compound	space group	case	functional	bulk elastic modulus [GPa]	experiment
AgCuSn₂	P3̄m1	-	PBEsol	81	-
delafossite CuScO₂	R3̄m	-	PBEsol	150	-
B2NAs	P-4m2	-	PBEsol	206	-
NaNCO	R3m	(0001) biaxial strain, ε = +2%	PBEsol	23	-
β-cristobalite SiO₂	I4̄2d	(001) biaxial strain, ε = +3%	PBEsol	22	unstrained SiO2 (amorphous, fused silica): bulk modulus 38 GPa
Zr3MoAl2N2	P3m1	-	MACE-MPA-0 (machine-learned potential)	137	-
ordered Sc₀.₅Al₀.₅N	P4̄m2	-	PET-OMAD-S (machine-learned potential)	167	-
HfTa₃C₄	Pm3̄m	-	PET-OMAD-S (machine-learned potential)	290	-
wurtzite GaP	-	-	PBEsol	85	GaP (F-43m): bulk modulus 89.8 GPa (adiabatic, ultrasonic)
WMoGeSi	P3m1	-	PET-MAD-S 1.6 (machine-learned potential)	202	-
ordered K₀.₅Na₀.₅Br	P4/mmm	-	PBEsol	18	-
TiWRuIr	P4mm	-	PBEsol	249	-
CaSiF6	Fm-3m	-	PBEsol	69	-
zinc-blende BN	-	-	rev-vdW-DF2	375	bulk modulus 387 GPa (cubic)
ordered Si₀.₅Ge₀.₅O₂	Cmmm	-	PBEsol	263	-
zinc-blende ZnS	-	-	PET-OMAD-S (machine-learned potential)	76	bulk modulus 77 GPa (zincblende, low-temperature limit)
NbMo₂	I4/mmm	-	PBE	229	-
WVC2	P-4m2	-	PBEsol	243	-
calcite-type ScBO3	R-3c	-	PBEsol	172	bulk modulus 166 GPa (synchrotron powder XRD in a diamond anvil cell at room temperature)
SnSi₅	I4̄m2	-	PET-OMAD-S (machine-learned potential)	76	-
BeZnS₂	P6₃mc	-	PET-OMat-S (machine-learned potential)	78	-
W₂RhAl₅	P4/mmm	-	PET-OMat-S (machine-learned potential)	158	-
2H-LiNbS2	P63/mmc	-	PBEsol	88	-
orthorhombic SiS₂	-	(100) biaxial strain, ε = +1.2%	PBE+D3(BJ)	16	-
ordered CdSe₀.₅S₀.₅	Cm	-	PBEsol	56	-
Zn4SO3	P-43m	-	PBEsol	122	-
HfPtSi	Pnma	-	PBEsol	210	-
B1 BaSe	-	(001) biaxial strain, ε = -1%	PBEsol	44	unstrained BaSe (Fm-3m): bulk modulus 39.6 GPa (298 K, isothermal)
VTaC2	P-6m2	-	PBEsol	259	-
ordered Nb₀.₅Ta₀.₅C	P4/nmm	-	PBEsol	333	-
BeO	P4₂/mnm	-	PBEsol	204	BeO (P63mc): bulk modulus 240 GPa
Li₂PtGa	F4̄3m	-	PBEsol	93	-